Within HISS, a (101)-oriented surface of tetragonal AgPd4Ca5 (P4/mmm) (thickness t = 10.3 Å) is found to have a WF of 3.3 eV. Within PBEsol, Ta substituting for Al in Al (Fm-3m) (3.7% Ta) is found to have an electronic DOS in a window of about ±0.4 eV centered on the Fermi energy of 0.431 states/eV per atom. tetragonal RhCs2F4Cl2 (I4/mmm) was studied in r2SCAN, where its maximum site-projected spin moment equals 0.666 μB. V(Pt) (q = 0) (next to 2 Ag and 10 Pt) in hexagonal Ag3Pt13 (P-6m2) (supercell of 48 atoms, under platinum-rich conditions) was studied in r2SCAN, where its ΔE_f equals 1.0 eV. As(Se) (site 4 of 8) in trigonal ordered Cd0.5Hg0.125Zn0.375Se (P3m1) (1 out of 24) was studied in PBEsol, where its substitution energy E_sub equals 2.0 eV. tetragonal ZnPt2CaSi (P4/nmm) was studied in r2SCAN, where its electronic DOS in a window of about ±0.4 eV centered on the Fermi energy equals 0.440 states/eV per atom. Within r2SCAN, LaNiCu2 (P-1) is found to have a volume per atom of 17 Å³/atom. Cu(Pt) in tetragonal Sn4PdPt (P4/mmm) (1 out of 4) was studied in r2SCAN+D3(BJ) (remark: doubtful: it includes the strain energy of another functional's geometry), where its substitution energy E_sub equals 1.6 eV. orthorhombic RuSb (Pnma) was studied in PBEsol, where its volume per atom equals 18 Å³/atom. Experimentally, it has a volume of 18.15 Å³/atom (diffraction). Within PBEsol, tetragonal Ni5SiAs (P4/mmm) is found to have an electronic DOS in a window of about ±0.4 eV centered on the Fermi energy of 0.523 states/eV per atom. V(Hf) (q = 0) (site 2 of 2) in tetragonal Fe4TaHf3 (P4/mmm) (32-atom cell, chemical potentials of the pure elements) was studied in r2SCAN, where its ΔE_f equals 4.2 eV. Within PET-MAD-S 1.6 (machine-learned potential), Ir(Pt) (10-fold site) in orthorhombic Pt2MoSi3 (Pmc2_1) (1 out of 8) is found to have a substitution energy E_sub of -0.1 eV. Within r2SCAN+D3(BJ)+SOC, In(Cd) (site 3 of 3) in trigonal ordered Cd0.5Hg0.5Te (P3m1) (1 out of 9) (remark: doubtful: it includes the strain energy of another functional's geometry) is found to have a substitution energy E_sub of 0.7 eV. The (11-20) surface of Ba2Rh (P-3m1) (8.8 Å film) was studied in r2SCAN, where its surface energy σ equals 0.4 J/m². A (100)-oriented surface of tetragonal SnGeSi4 (I-4m2) (slab thickness 8.0 Å, H-passivated) was studied in PBEsol, where its ionization energy equals 4.4 eV. Within GW (G0W0 from PBEsol), a (11-20)-oriented surface of rhombohedral RbSbTe2 (R3m) (thickness t = 8.9 Å) is found to have a calculated E_g of 2.2 eV. The (110) surface of Sc3MnNi2 (P4/mmm) (8.8 Å film) was studied in r2SCAN, where its magnetic moment per atom equals 0.6 μ_B/atom. Within PBEsol, a (11-20)-oriented surface of rhombohedral Ni2CoRu (R-3m) (thickness t = 6.3 Å) is found to have an electronic DOS in a window of about ±0.2 eV centered on the Fermi energy of 1.460 states/eV per atom, a DOS spin polarization near E_F of -40.16 % and a maximum site-projected spin moment of 1.909 μB. Pb(Sn) in tetragonal Bi2SnY4 (I-42d) (1 out of 4) was studied in r2SCAN, where its lattice constant a equals 9.334 Å, its c-axis lattice parameter equals 9.409 Å, its mean dopant-site bond length (CN = 8) equals 3.239 Å and its ΔV_atom/V_atom equals 0.233 %. A (001)-oriented surface of orthorhombic perovskite scandium chromite (thickness t = 7.5 Å) was studied in HSE06 (remark: not the ground state), where its magnetic moment per atom equals 0.6 μ_B/atom. P(N) in WC-type tantalum mononitride (1 out of 18) was studied in PBEsol, where its electronic DOS in a window of about ±0.4 eV centered on the Fermi energy equals 0.067 states/eV per atom. A neutral H interstitial in MoGaO4 (I41md) (36-atom cell) was studied in r2SCAN, where its maximum displacement of a host atom from its unrelaxed position equals 0.229 Å. Within LDA, the (110) surface of La2NiGa6 (Fm-3m) (9.4 Å film) is found to have an electronic DOS in a window of about ±0.2 eV centered on the Fermi energy of 0.457 states/eV per atom. monoclinic Pd3Se4 (C2/m) was studied in vdW-DF-cx, where its electronic DOS in a window of about ±0.4 eV centered on the Fermi energy equals 0.422 states/eV per atom. Within LDA (VWN), tetragonal Mo8Ti (I4/mmm) is found to have an electronic DOS in a window of about ±0.2 eV centered on the Fermi energy of 0.547 states/eV per atom. Within SevenNet-l3i5 (machine-learned potential), Ge substituting for Bi in rhombohedral Bi (R-3m) (1 in 32) is found to have a substitution energy E_sub of 0.5 eV. Within PBEsol, Ga(Ge) in monoclinic Cu2Pd6Ge (C2/m) (1 out of 4) is found to have an electronic DOS in a window of about ±0.4 eV centered on the Fermi energy of 0.599 states/eV per atom. A (100)-oriented surface of orthorhombic ordered In0.4Ga0.6As0.2Sb0.8 (Imm2) (thickness t = 6.6 Å) was studied in HSE06, where its EA equals 4.4 eV. Within r2SCAN, the (11-20) surface of Sc2SbTe (P63/mmc) (10.2 Å film) is found to have a surface energy σ of 0.9 J/m². tetragonal Pd9MnNb2 (P4/mmm) was studied in r2SCAN, where its electronic DOS in a window of about ±0.4 eV centered on the Fermi energy equals 0.560 states/eV per atom, its DOS spin polarization near E_F equals 8.91 % and its maximum site-projected spin moment equals 4.427 μB. Within HSE06, a (001)-oriented surface of monoclinic silver metaborate (AgBO2) (C2/c) (thickness t = 9.5 Å) is found to have an average distance from each atom to its closest neighbor of 1.592 Å, a distance between the top and bottom atomic planes of the slab of 8.847 Å and a smallest interatomic separation of 1.288 Å. The (001) surface of LaIn3Bi2 (C2/c) (18.4 Å film) was studied in optPBE-vdW, where its WF equals 4.1 eV.